| formula | space group | system | observed | functional | remark | result |
|---|---|---|---|---|---|---|
| Th2N2Se | I4/mmm | neutral Se vacancy, 25-atom cell | - | HSE06+D3(BJ) | - | calculated largest E$_{g}$ near the Fermi energy 1.685 eV; calculated E$_{gap}$ (HOMO-LUMO) 0.891 eV |
| hexagonal ZnS | - | (10$\bar{1}$0) surface, film thickness 9.8 Å | bulk ZnS (2H, P63mc): band gap 3.91 eV (2 K, gap at Gamma) | DFT (PBE) | - | calculated minimum vertical band gap 2.373 eV |
| rhombohedral SrZrO$_{2}$ | R3m | (11$\bar{2}$0) surface, film thickness 3.6 Å | - | DFT (PBEsol) | - | calculated band gap 0.00 eV |
| rock-salt ZrN | Fm-3m | neutral C interstitial, 32-atom cell | - | DFT-LDA | - | density of states N(E) averaged over approximately E$_{F}$ ± 0.4 eV 0.296 states/eV per atom |
| Sc6Se3TeS5 | - | sheet | - | HSE03 | doubtful | electron affinity χ 4.83 eV |
| CuNbO3 | R-3c | (11-20) surface, 5.1 Å film | bulk CuNbO3 (C2/m): smallest direct gap 2.09 eV (powder, diffuse reflectance) | AM05 | - | calculated minimum vertical band gap 1.790 eV |
| rhombohedral Mo$_{2}$N | R$\bar{3}$m | (11$\bar{2}$0) surface, film thickness 4.4 Å | - | PET-OMAD-S (machine-learned potential) | - | surface formation energy 3.10 J m-2 |
| rock-salt HfN | - | neutral carbon at an interstitial site, 32 atoms/cell | - | DFT (PBE) | - | density of states N(E) averaged over approximately E$_{F}$ ± 0.4 eV 0.278 states/eV per atom |